First-principles data

Formula & Space group & Case & Method & Remark & Result & measured \\
\hline
C11b Cr$_2$Al & - & under uniaxial strain of -1% in the [110] direction & DFT-PBE & - & calculated bandgap 0.00 eV & - \\
orthorhombic GeWO$_5$ & Pmm2, #25 & - & DFT-PBEsol & - & ΔE$_f$ -1.74 eV per atom & - \\
rhombohedral Rb$_4$STe & R$\bar{3}$m, #166 & - & DFT (LDA) & - & cell volume per atom 41.2 Å³ per atom & - \\
monoclinic Cd$_3$HgSe$_4$ (cadmium mercury selenide) & Pm, #6 & - & HSE06+D3(BJ) & - & calculated direct band gap 1.141 eV & - \\
fluorite-type stannic oxide & - & - & PET-OMat-S (machine-learned potential) & - & frequency of the lowest Γ-point optical mode (negative values denote imaginary frequencies) 284.2 1/cm & - \\
tetragonal MgSnO$_2$ (magnesium tin oxide) & P4/nmm, #129 & - & revPBE+D3 & - & cell volume per atom 15.2 Å³ per atom & - \\
trigonal CdMgSSe & P3m1, #156 & - & DFT-PBE & - & directional harmonic mean hole mass ⟨1/m$_h$*⟩⁻¹ 0.431 mₑ & - \\
trigonal Ge$_3$Br$_2$I$_4$ & P$\bar{3}$m1, #164 & - & rSCAN & - & calculated direct band gap 1.477 eV & - \\
trigonal Be$_2$SbI & P3m1, #156 & - & LDA (VWN) & - & calculated bandgap 0.19 eV & - \\
monoclinic SnGe$_2$Te$_3$ & Cm, #8 & - & DFT-r2SCAN & - & ΔE$_f$ -0.10 eV per atom & - \\
hexagonal cobalt monosilicide & P6$_3$/mmc, #194 & - & DFT-PBEsol & - & electronic density of states near the Fermi level (within about 0.2 eV) 0.489 states/eV per atom; average Fermi velocity 5.429 10⁵ m/s; Voigt–Reuss–Hill shear modulus 46.88 GPa; modulus of elasticity (Hill average) 130.4 GPa; relative total energy (P213 phase taken as zero) 279.9 meV/atom & - \\
monoclinic AuCu$_3$Sn$_4$ intermetallic & P2/m, #10 & - & DFT-r2SCAN & - & electronic density of states near the Fermi level (within about 0.2 eV) 0.300 states/eV per atom & - \\
C15 ScAl2 & Fd-3m & - & WC & - & frequency of the lowest Γ-point optical mode (negative values denote imaginary frequencies) 155.8 1/cm & - \\
trigonal Pb$_3$HfZr$_2$O$_9$ (lead hafnium zirconium oxide) & P3m1, #156 & (0001) in-plane biaxial strain of +1.5% & LAK & - & cell volume per atom 15.3 Å³ per atom & - \\
galena (lead sulphide) & - & - & DFT-PBEsol & - & calculated direct band gap 0.199 eV & smallest direct gap 0.41 eV (rocksalt, 300 K) \\
orthorhombic PtPd$_5$Si$_3$ (platinum palladium silicide) & Amm2, #38 & - & LDA (VWN) & - & electronic density of states near the Fermi level (within about 0.2 eV) 0.209 states/eV per atom & - \\
trigonal zinc silicon nitride & P3m1, #156 & - & DFT-PBE & - & density 4.681 g/cc; mean distance to the closest neighbouring atom 1.792 angstrom; a-axis lattice constant 3.073 angstrom; cell parameter along the c axis 5.271 angstrom; ⟨d$_{NN}$⟩ (Si site, 4-fold coordination) 1.834 angstrom & - \\
CsCl-type CsBr & Pm-3m & +2.4% biaxial strain in the (110) plane, other dimensions held & DFT (LDA) & without LO-TO splitting & ω$_{max}$(Γ) 79 1/cm & unstrained CsBr (Pm-3m): highest zone-centre phonon 76.39 cm⁻¹ (measured phonon dispersion) \\
rhombohedral Na$_3$SI & R3, #146 & lattice fixed to that of Ag$_3$SI & HSE06@PBE & - & calculated direct band gap 4.020 eV & - \\
tetragonal AgCuAl$_2$ intermetallic & P4mm, #99 & under uniaxial strain of +1.5% in the [100] direction & DFT-PBEsol & - & cell volume per atom 14.9 Å³ per atom & - \\
trigonal PbZnSSe & P3m1, #156 & under uniaxial strain of +1.5% in the [0001] direction & HSE06@PBE & - & calculated bandgap 0.93 eV & - \\
orthorhombic PdSn$_4$ intermetallic & Ccce, #68 & (100) in-plane biaxial strain of -1.5% & DFT-PBE & - & longest center-to-vertex distance in the Pd coordination polyhedron 2.842 angstrom; (100) out-of-plane strain 1.214 % & - \\
orthorhombic GeSiO$_4$ & Cmmm, #65 & - & PET-OMat-S (machine-learned potential) & - & bulk modulus B 230 GPa & - \\
hexagonal Ti$_2$AlAs$_3$ (titanium aluminum arsenide) & P$\bar{6}$m2, #187 & - & DFT-PBEsol & - & calculated bandgap 0.00 eV & - \\